crystal & symmetry & case & measured & method & remark & result \\
\hline
NiFeO2 & #12 & (100) in-plane biaxial strain of +2% & - & PBE & - & unit-cell parameter a 5.248 angstrom; calculated density 6.252 g/cm3; d_max from O to its first coordination shell 2.162 angstrom; strain along the (100) plane normal -2.483 % \\
InGaP2 & #156 & - & - & LDA & - & volume 22.1 A^3/atom \\
Al3Ta3N8 & Pm & - & - & SevenNet-l3i5 (machine-learned potential) & - & VRH shear modulus G 41.53 GPa; Young's modulus (Voigt–Reuss–Hill average) 110.3 GPa; ν_VRH 0.328; polycrystalline longitudinal elastic wave velocity v_l 5.029 km s⁻¹; polycrystalline shear wave velocity 2.543 km s⁻¹; Debye temperature from elastic wave velocities 355.7 K \\
Cd6S3SeTe2 & P3m1 & - & - & AM05 & doubtful: the gap is so narrow that the bands may be crossed or inverted & calculated energy band gap 0.07 eV \\
LaYO3 & P3m1 & -1% biaxial strain in the (10-10) plane & - & PBE & - & volume 15.1 A^3/atom \\
zinc selenide & - & +1% biaxial strain parallel to (001), zero out-of-plane strain & unstrained ZnSe (zincblende, F-43m): band gap = 2.67 eV & PBE & - & calculated energy band gap 1.05 eV \\
rubidium hexachloroplatinate & #225 & lattice parameters set to K2PtCl6 values & - & PBE0@PBE & - & calculated direct gap E_g,dir 3.871 eV \\
Al2YLaO6 & #155 & (10-10) in-plane biaxial strain of +1.5% & - & PBE & - & volume 11.0 A^3/atom \\
tin monoxide & - & sheet & - & MS2 & - & calculated direct gap E_g,dir 3.278 eV \\
MoHfN2 & #187 & - & - & PET-OMat-S (machine-learned potential) & without LO-TO splitting & highest optical phonon frequency at Γ 561 cm-1 \\
InScN2 & C2/m & - & - & PBE & - & volume 12.4 A^3/atom \\
aluminum antimonide & #63 & under uniaxial strain of -1.5% in the [010] direction & unstrained AlSb (F-43m): density = 4.18 g/cm³ (solid at its melting point) & PBEsol & - & unit-cell parameter a 5.605 angstrom; unit-cell parameter b 6.219 angstrom; lattice parameter c 5.229 angstrom; calculated density 5.420 g/cm3; mean NN distance 2.791 angstrom; minimum distance from Sb to its nearest neighbors 2.791 angstrom \\
WAs & I41md & - & - & r2SCAN & - & E_f 0.15 eV per atom \\
WMoTi2CN & #44 & (001) in-plane biaxial strain of +1% & - & PBE & - & unit-cell parameter a 4.238 angstrom; unit-cell parameter b 4.320 angstrom; lattice parameter c 8.386 angstrom; calculated density 8.687 g/cm3; mean NN distance 2.036 angstrom; minimum distance from C to its nearest neighbors 2.053 angstrom \\
perovskite yttrium chromite & - & FM state & - & PBE & - & volume 11.2 A^3/atom \\
thortveitite (scandium disilicate) & - & - & volume = 11.47 Å³/atom (diffraction) & PBE & - & volume 11.8 A^3/atom \\